Calculated properties

| crystal | symmetry | case | theory | remark | result | experimental value |
|---|---|---|---|---|---|---|
| KCu₃S₂ | C2/m | on the r2SCAN structure | HISS | - | computed band gap 2.0 eV | band gap 1.46 eV (powder, UV-vis absorption) |
| Ca₂N (dicalcium nitride) | R3̄m | - | PBE | - | volume 24 Å³ per atom | volume 24.02 Å³/atom (298 K, diffraction) |
| CeTe₃ (cerium tritelluride) | Cmcm | - | optB88-vdW | - | energy of formation -1.0 eV per atom | - |
| zinc-blende mercury selenide | - | - | vdW-DF3-opt2 | - | bulk modulus 47 GPa | bulk modulus 50 GPa (zincblende) |
| C15 ZrCo₂ | - | - | RPBE | - | energy of formation -0.3 eV per atom | formation enthalpy -107 kJ/mol (298 K, direct synthesis calorimetry) |
| Cr₂O₃ (chromium(III) oxide) | R3̄c | - | LAK | - | elastic constant C33 358 GPa; elastic constant C44 152 GPa; elastic constant C66 117 GPa | C33 362 GPa (eskolaite, 298 K), C44 159 GPa (eskolaite, 298 K) |
| L21 Ru₂MnGa | - | - | r2SCANh | in its own antiferromagnetic order | net moment 0.0 μB per atom | - |
| Ca₂Ta₂O₇ (calcium pyrotantalate) | C2 | - | HSE06 | - | computed least direct gap 5.03 eV | - |
| orthorhombic lithium copper vanadate | - | - | HSE06 | - | volume 10 Å³ per atom | volume 10.26 Å³/atom (diffraction) |
| CsLiSO₄ (lithium cesium sulfate) | Pnma | - | r2SCAN+D3 | - | volume 16 Å³ per atom | volume 16.19 Å³/atom (diffraction) |
| LuCoC2 | Amm2 | - | r2SCANh | - | volume 11 Å³ per atom | - |
| NZP-type RbTi₂(PO₄)₃ | - | - | PBE0 | - | computed band gap 5.2 eV | - |
| CaMg2Bi2 | P-3m1 | - | HSEsol | - | lattice constant a 4.719 Å; lattice constant c 7.614 Å | a = 4.733, c = 7.678 Å (CaAl2Si2 type, trigonal, 300 K, neutron powder diffraction) |
| chalcopyrite ZnGeAs2 | I-42d | - | r²SCAN | - | energy of formation -0.2 eV per atom | formation enthalpy -73.2 kJ/mol |
| YbPO4 | I41/amd | - | AM05 | - | lattice constant a 6.862 Å; lattice constant c 5.990 Å | a = 6.824, c = 5.98 Å (zircon) |
| BaHgS2 | Pmc21 | - | HSE06 | - | computed band gap 2.0 eV | - |